Computed values

DFT (r2SCAN) run on Pd3AuIn (C2/c, #15) finished: E_f = -0.40 eV/atom
r2SCAN-L run on GeSeS (Pc, #7), 1/1 superlattice finished: directional harmonic mean hole mass ⟨1/mh*⟩⁻¹ = 0.632 m_0
PET-OMat-S (machine-learned potential) run on Zn4TeSSe2 (I-4, #82), 1/1 superlattice finished: Voigt–Reuss–Hill shear modulus = 26.83 GPa, E_Hill = 69.07 GPa, highest Γ-point phonon frequency of the simulation cell = 265.4 cm^-1, Voigt-Reuss-Hill Poisson ratio ν_VRH = 0.287, longitudinal sound speed in the polycrystalline material = 4.247 km/s, vt (polycrystal) = 2.320 km/s
DFT (r2SCAN) run on V2Ru3Ir3 (R-3m, #166), 2/2 superlattice finished: E_f = -0.33 eV/atom
PBEsol+DMFT run on TiNb2Cd (P42/mmc) finished: largest local d moment surviving at long times in the paramagnet = 0.273 μ_B, max. d-shell μ_inst = 1.784 μ_B, mass enhancement m*/m = 1.213
hybrid DFT (HSE06) run on ReSTe (F-43m, #216) finished: calculated Eg = 0.57 eV
PET-OMAD-S (machine-learned potential) run on Zr3Cd (Pm-3n, #223) finished: E_f = -0.11 eV/atom
evGW@r2SCAN run on PNBr2 (Cmc2_1, #36) finished: calculated Eg = 7.05 eV
DFT (PBEsol) run on Cu6TiIn (Pmm2, #25), 1/1 superlattice finished: volume per atom = 13.0 A^3/atom
DFT (PBEsol) run on Ta3Rh (Pm-3n, #223) finished: density of states N(E) averaged over approximately EF ± 0.4 eV = 0.670 states/eV per atom
DFT (r2SCAN) run on NbPd3 (Pmmn, #59) finished: volume per atom = 15.3 A^3/atom [lab value: NbPd3 (I4/mmm): volume 14.90 Å³/atom (diffraction)]
DFT (LDA) run on Sc3Hf (P2_1/m, #11) (remark: doubtful: the average over energy may be far from the value at the Fermi level itself, and can even change the other way) finished: density of states N(E) averaged over approximately EF ± 0.4 eV = 1.534 states/eV per atom
LAK run on ordered Ta0.5Nb0.5As2 (P2/c, #13), 2/2 superlattice finished: volume per atom = 18.7 A^3/atom
DFT (PBEsol) run on Pd2AuZn (P4/mmm, #123) finished: volume per atom = 14.9 A^3/atom
DFT (PBEsol) run on Sb2S2Te, free-standing 2D crystal, parallel-stacked bilayer, S on top of Te finished: calculated Eg = 0.92 eV
DFT (r2SCAN) run on PuGaSn (P6/mmm, #191), 1/1 superlattice finished: total magnetic moment per atom = 1.90 μB/atom
DFT (PBEsol) run on ZnCoPd6 (P-3m1, #164), 2/2 superlattice finished: E_f = -0.11 eV/atom
DFT (LDA) run on CdBr2 (cadmium(II) bromide), free-standing 2D crystal, bilayer, one layer rotated by 180°, Br directly above Cd finished: EA = 4.28 eV
r2SCAN+D3(BJ) run on CsKGa2Pb2 (P4mm, #99) (remark: doubtful: it includes the strain energy of another functional's geometry) finished: E_f = -0.18 eV/atom
HSEsol run on OsRuN4 (Pmn2_1, #31), 2/2 superlattice finished: calculated Eg = 0.00 eV
hybrid DFT (HSE06) run on Ba2Pt2InSnGe4 (P4mm, #99), 2/2 superlattice finished: E_f = -0.67 eV/atom
r2SCAN+rVV10 run on CrMoO4 (R3m, #160), 1/1 superlattice finished: volume per atom = 10.4 A^3/atom
GFN1-xTB (tight binding) run on B2AsP (P-4m2, #115), 1/1 superlattice finished: volume per atom = 12.5 A^3/atom
DFT (PBEsol) run on Ca2Co3Pb (R-3m, #166) finished: E_f = 0.13 eV/atom
optB86b-vdW run on CdHfPd2 (Fm-3m, #225) finished: density of states N(E) averaged over approximately EF ± 0.4 eV = 0.590 states/eV per atom
DFT (PBEsol) run on Sc4IrNi2Zn (R-3m, #166) finished: volume per atom = 16.2 A^3/atom
HSE06+D3 run on Ir2TeSeF2 (P3m1, #156), 1/1 superlattice finished: volume per atom = 18.0 A^3/atom
AM05 run on SrCaAg2AsP (P-3m1), 2 + 2 superlattice finished: E_f = -0.75 eV/atom
SevenNet-0 (machine-learned potential) run on BaNiRuGe2 (I-4m2) (remark: doubtful: it relaxed to a cell whose proportions differ from the given one's by over 8%) finished: B0 = 58 GPa
SevenNet-0 (machine-learned potential) run on Nb2Ta2AlGa (P-3m1, #164), 2/2 superlattice finished: Voigt–Reuss–Hill shear modulus = 24.49 GPa, E_Hill = 70.05 GPa, Voigt-Reuss-Hill Poisson ratio ν_VRH = 0.430, longitudinal sound speed in the polycrystalline material = 4.396 km/s, vt (polycrystal) = 1.540 km/s, Debye temperature derived from elastic moduli = 201.6 K
r2SCAN+D3(BJ) run on ordered In0.5Ga0.5Se, free-standing 2D crystal, parallel-stacked bilayer, Se on top of Ga (remark: doubtful) finished: EA = 4.11 eV
DFT (r2SCAN) run on BaSrCu6Si2 (P2_1/m, #11), 2/2 superlattice finished: calculated density = 6.025 g cm⁻³, average nearest-neighbour interatomic distance = 2.548 angstrom, length of lattice vector a = 4.865 angstrom, unit cell dimension b = 6.139 angstrom, cell length c = 12.22 angstrom, β (conventional cell) = 90.24 degrees